Simulation summary

[DFT-PBEsol] W3Ge2Si4 (Fmm2), neutral Si vacancy (next to 2 Ge, 3 Si and 5 W), 27-atom cell: mean outward shift of the defect site's first shell of neighbours = -0.010 Å, largest shift of a host atom = 0.149 Å
[SCAN] PdNiSi (P-62m), Ge_Si (next to 3 Ni and 6 Pd), dopant: Ge, 16.7%: density of states within about 0.4 eV of the Fermi level = 0.261 states/eV per atom
[DFT-PBEsol] YGe3 (Cmcm), (001) surface plane, slab thickness = 9.7 Å: work function = 4.04 eV
[PBEsol+U] layered Li2MnO3 (C2/m): largest spin moment on one atom = 2.832 μB [lab value: ordered moment 2.345 μB (for Mn, 6 K, neutron powder diffraction)]
[DFT-PBEsol] Cs4Au7Sn2 (R-3m), Al_Sn, sublattice concentration 1/4: density of states within about 0.4 eV of the Fermi level = 0.243 states/eV per atom
[DFT (LDA)] rock-salt ZrN (Fm-3m), O substituting for N, 1 in 27: density of states within about 0.4 eV of the Fermi level = 0.316 states/eV per atom
[DFT-PBEsol] LaCuSb2 (P4/nmm), (100) surface, 4.3 Å film: density of states within about 0.2 eV of the Fermi level = 0.437 states/eV per atom
[DFT-PBE] Ruddlesden–Popper Sr3Ti2O7, V_O⁰ (site 3 of 3), 24 atoms per supercell: largest shift of a host atom = 0.166 Å
[DFT-PBE] Pd2TeSe3 (P21), (100) surface plane, slab thickness = 6.1 Å: mean distance to the nearest neighbour = 2.433 Å, distance between the film's outermost nuclei = 4.727 Å, shortest distance between two atoms = 2.403 Å
[DFT-PBEsol] HfTiO4 (P21212), (010) surface plane, slab thickness = 7.6 Å: ionization potential = 6.52 eV
[DFT-r2SCAN] ε-Ti2N (P42/mnm): density of states within about 0.2 eV of the Fermi level = 0.458 states/eV per atom
[DFT-PBE] GdEuO2 (R3m): lattice constant a = 3.829 Å, lattice constant c = 18.87 Å, density = 7.096 g/cm³, mean distance to the nearest neighbour = 2.297 Å, shortest distance between two atoms = 2.242 Å
[DFT-r2SCAN] RuIrCo (P3m1), neutral Ru-on-Co antisite, 27-atom cell (remark: doubtful): net spin moment of the cell = 14.48 μB
[rev-vdW-DF2] SnPtS2Se2 (P2/m), free-standing 2D crystal, layer count 1: ionization potential = 5.63 eV
[DFT-PBEsol] HfZrSe4 (R-3m), (11-20) surface, 5.0 Å film (remark: doubtful): density of states within about 0.2 eV of the Fermi level = 0.192 states/eV per atom
[DFT-PBEsol] RhAsI (P3m1), free-standing 2D crystal, layer count 1 (remark: doubtful: it includes the strain energy of another functional's geometry): energy of formation = -0.15 eV per atom
[PBE+D3(BJ)] PbSiAs2 (R3m), free-standing 2D crystal, 3 layers thick: mean distance to the nearest neighbour = 2.460 Å, height between the outermost atoms = 22.30 Å, mean spacing of the layers = 8.702 Å
[PW91] rutile SnO2 (P42/mnm), (001) surface, 9.6 Å film: electron affinity = 5.96 eV [lab value: SnO2 (P42/mnm): electron affinity 4.8 eV]
[PBEsol+D3(BJ)] In3Al2P3As2 (R3m), (11-20) surface plane, slab thickness = 8.2 Å: ionization potential = 5.41 eV
[r2SCAN+D3(BJ)-ATM] Al2Cu (Cmcm): volume = 14.0 Å³ per atom [lab value: Al2Cu (I4/mcm): volume 14.96 Å³/atom (diffraction)]
[DFT-PBEsol] C54 TiSi2 (Fddd), (010) surface plane, slab thickness = 10.2 Å: work function = 4.67 eV [lab value: TiSi2 (Fddd): work function 4 eV (approximate mid-value of reported values)]
[SevenNet-0 (machine-learned potential)] BN (P-6m2), free-standing 2D crystal, layer count 1 (remark: doubtful: it includes the strain energy of another functional's geometry): energy of formation = -1.33 eV per atom
[PET-OMat-S (machine-learned potential)] GeSi3C3Sn (P3m1): bulk modulus = 130 GPa
[DFT-PBEsol] ZrTiO4 (Pmn21), (100) surface plane, slab thickness = 3.9 Å: electron affinity = 3.40 eV
[DFT-PBE] In2Ga4PSb5 (Pm): lattice constant a = 7.652 Å, lattice constant b = 4.406 Å, lattice constant c = 10.84 Å
[DFT-PBEsol] face-centered cubic Ti, (110) surface plane, slab thickness = 8.6 Å: surface energy = 2.06 J/m² [lab value: Ti (phase not stated): mean surface energy 1.7 J/m² (high temperature, printed temperature unit doubtful)]
[DFT-PBE] IrNiSi2 (Pmn21), (010) surface, 10.5 Å film: density of states within about 0.2 eV of the Fermi level = 0.594 states/eV per atom
[DFT-PBE] InB2N3, free-standing 2D crystal: ionization potential = 5.18 eV
[HSE06@PBE] monoclinic HfO2 (P21/c), (010) surface plane, slab thickness = 10.3 Å: calculated smallest direct gap = 3.277 eV [lab value: bulk HfO2 (monoclinic, P21/c): smallest direct gap 5.61 eV (powder, 300 K, diffuse reflectance)]
[PBEsol+D3(BJ)] CdZnTe2 (R3m), (11-20) surface, 6.6 Å film: ionization potential = 5.27 eV
[PBE0@PBE] GeSiP2 (Cm), free-standing 2D crystal, layer count 1: ionization potential = 6.37 eV
[DFT-PBEsol] LiAlSi (P4/nmm), (001) surface, 6.6 Å film: work function = 3.22 eV